Formula, Space group, System, Functional, Remark, Result, measured
monoclinic FeNi (100), "C2/m, no. 12", 4.1 Å slab, PBE, -, mean distance to the nearest neighbour 2.418 Å; distance between the film's outermost nuclei 2.026 Å; shortest distance between two atoms 2.407 Å, -
FeTi2S2Se2, C2/m, "(001) surface, 10.5 Å film", PBEsol, doubtful, work function 4.81 eV, -
hexagonal Mn3Ge (0001), "P63/mmc, no. 194", 6.2 Å slab, PBEsol, doubtful, net magnetic moment 0.72 μB/atom, -
rhombohedral GaAlSc2O6, "R3, no. 146", -, LDA, -, calculated band gap 4.88 eV, -
trigonal WTaSi2C4, "P3m1, no. 156", "neutral interstitial Cu (Cu_i), 32-atom simulation cell", PBE, -, density of states within about 0.4 eV of the Fermi level 0.326 states/eV per atom, -
MgCdZn2Te4, Cm, "(010) surface, 8.8 Å film", MACE-MPA-0 (machine-learned potential), -, surface energy 0.20 J/m2, -
orthorhombic IrNbSi, "Pnma, no. 62", -, PW91, -, density of states within about 0.4 eV of the Fermi level 0.391 states/eV per atom, -
Sn2SSe, R-3m, "(11-20) surface, 8.3 Å film", HSE06@PBE, -, calculated band gap 1.21 eV, -
tetragonal Ti2ZrN3, "I4/mmm, no. 139", "Ti-site Nb (NbTi), site fraction 1/10", LDA, doubtful: it includes the strain energy of another functional's geometry, substitution energy 1.36 eV, -
rhombohedral Ta3CN2, "R32, no. 155", -, LDA, -, calculated band gap 0.00 eV, -
trigonal Hg2SSe, "P3m1, no. 156", -, PBEsol, doubtful, formation energy -0.22 eV/atom, -
hexagonal WNbS2Se2, "P-6m2, no. 187", -, PBE+D3(BJ), -, formation energy -0.86 eV/atom, -
orthorhombic Ga3AlZr4Hf8, "Fmm2, no. 42", -, r²SCAN, doubtful: the cell and its end members may not have kept one structure, energy of mixing from Hf2ZrAl and Hf2ZrGa in the Pmm2 structure 0.451 meV/atom, -
monoclinic MnCdCl4, "C2/m, no. 12", -, LDA+U, -, mean electron effective mass 0.42 m_e, -
monoclinic In2SiGeO7, "Cm, no. 8", -, HSE06@PBE, -, calculated band gap 4.24 eV, -
monoclinic In3AlSc2N6, "Cm, no. 8", -, PBEsol, -, transverse speed of sound in a polycrystal 3.150 km/s; elastic Debye temperature 435.9 K, -
orthorhombic GeS, -, "2D sheet, number of layers: 2", rVV10, -, mean distance to the nearest neighbour 2.466 Å; height between the outermost atoms 8.015 Å; mean spacing of the layers 5.380 Å, -
InGaBAs3, P3m1, -, PBE, -, lattice constant a 3.950 Å; lattice constant c 9.870 Å; density 5.232 g/cm³; mean distance to the nearest neighbour 2.325 Å; shortest distance between two atoms 2.061 Å, -
GaNaGe2O6 clinopyroxene, -, -, PBEsol, -, density 4.823 g/cm³; mean distance to the nearest neighbour 1.831 Å; lattice constant a 9.981 Å; lattice constant b 8.818 Å; lattice constant c 5.482 Å; β of the conventional cell 107.6 °, "a = 9.928, b = 8.855, c = 5.468 Å (single crystal, 293 K, single-crystal X-ray diffraction, on the paper's own axes)"
rhombohedral AlInMgO4, "R3m, no. 160", -, PBEsol, -, lattice constant a 3.285 Å; lattice constant c 25.17 Å, -
epsilon-Sn2Au (100), -, 3.5 Å slab, r²SCAN, -, density of states within about 0.2 eV of the Fermi level 0.414 states/eV per atom, -
rhombohedral Nb2CuKO6, "R32, no. 155", -, r²SCAN, -, volume 11.9 Å³/atom, -
TiSnSe4, P21/m, "sheet, 1 layer", PBE+D3(BJ), -, ionization energy 5.49 eV, -
rhombohedral GeSiCSn (11-20), "R3m, no. 160", 5.6 Å slab, PBEsol, -, work function 4.84 eV, -
rhombohedral Si6C5Ge, "R3, no. 146", "neutral missing Si atom (VSi) (site 1 of 4), 24-atom simulation cell", PBEsol, -, mean outward shift of the defect site's first shell of neighbours 0.617 Å; largest shift of a host atom 0.696 Å, -
trigonal NiFe2 (10-10), "P-3m1, no. 164", 16.8 Å slab, PW91, -, work function 3.96 eV, -
monoclinic InAlGa2O6, "Cm, no. 8", -, PBE, -, formation energy -2.01 eV/atom, -
HfZrTiN3, Imm2, "(010) surface, 6.7 Å film", r²SCAN, -, work function 2.25 eV, -
Ga3Sb2P, Imm2, "(010) surface, 6.2 Å film", PET-OMat-S (machine-learned potential), -, surface energy 0.48 J/m2, -
tetragonal Al2CuCo (110), "P4/mmm, no. 123", 12.2 Å slab, vdW-DF-cx, doubtful: it includes the strain energy of another functional's geometry, surface energy 1.92 J/m2, -
B20 RuGe, P213, "(001) surface, 12.0 Å film", LDA, -, surface energy 2.01 J/m2, -
rhombohedral AlIn3O6, "R3, no. 146", "In-site Sn (SnIn) (site 1 of 3), site fraction 1/12", LDA, -, lattice constant a 5.309 Å; lattice constant c 13.92 Å; mean distance from the doped site to its 6 nearest neighbours 2.104 Å; change in volume per atom 0.515 %, -